DFT results

[HSEsol+SOC] Cd2Zn3Se4Te (Imm2), on the lattice of Mg2Zn3Se4Te: calculated smallest direct gap = 1.345 eV
[HISS+SOC] CaB₂O₄ (Cccm, no. 66): calculated smallest direct gap = 8.374 eV
[QSGW] rock-salt MgTe: calculated smallest direct gap = 3.686 eV; vs experimental value: MgTe (F-43m): band gap = 3.5 eV (quoted in the Experimental column of Table 1)
[PBEsol+D3(BJ)] N (C2/c), at 6 GPa: calculated smallest direct gap = 6.192 eV; vs experimental value: N2 (Pa-3): optical gap = 8.5 eV (film, 6 K, VUV absorption)
[r2SCAN+rVV10] Pb₃MoO₆ (R3̄, no. 148): calculated smallest direct gap = 1.346 eV
[rSCAN] RbNaH2Cl4 (I422): calculated smallest direct gap = 5.649 eV
[DFT (PBEsol)] Cd₂HgTe₃ (Imm2, no. 44) (remark: doubtful: the gap is so narrow that the bands may be crossed or inverted): calculated smallest direct gap = 0.142 eV
[hybrid DFT (HSE06)] ordered Cd₀.₅Zn₀.₅S (P3m1, no. 156): calculated smallest direct gap = 2.363 eV
[hybrid DFT (HSE06)] CdZn4S4Se (Imm2): calculated smallest direct gap = 2.661 eV
[mBEEF] ZnAlSbS (R3m, no. 160): calculated smallest direct gap = 0.532 eV
[SOGGA11] Na5BiF8 (C2/m): calculated smallest direct gap = 5.476 eV
[DFT (PBEsol)] TiSi₂C₃ (P3m1, no. 156), (101̄0) in-plane biaxial strain of +1%: calculated smallest direct gap = 1.212 eV